Calculated properties

According to DFT-r2SCAN, KLiZnP2O7 (space group P2_1/c, no. 14) has a computed band gap Eg of 5.20 eV.
According to DFT-HSE06, Sr5BeNb36O96 (space group Pm, no. 6) has a computed band gap Eg of 3.74 eV.
At the DFT-HSE06 level, NdCuOTe (space group P4/nmm, no. 129) (remark: 4f levels left out) shows a computed band gap Eg of 2.26 eV. Measurements on it find a band gap of 2.26 eV (293 K, optical absorption edge).
According to DFT-HSE06, Bi8In4CrNb3O28 (space group P1, no. 1) has a computed band gap Eg of 2.12 eV.
According to DFT-HSE06, SbAsTeSe2 (space group R3m, no. 160) has a computed band gap Eg of 0.53 eV.
At the DFT-HSE06 level, Sc4C3 (space group I-43d, no. 220) shows a computed band gap Eg of 1.01 eV.
At the r2SCANh level, Sc2InS4 (space group C2/m, no. 12) shows a computed band gap Eg of 2.63 eV.
According to DD-r2SCANH with spin-orbit coupling, RbAgO2 (space group Cmcm) has a computed band gap Eg of 3.84 eV.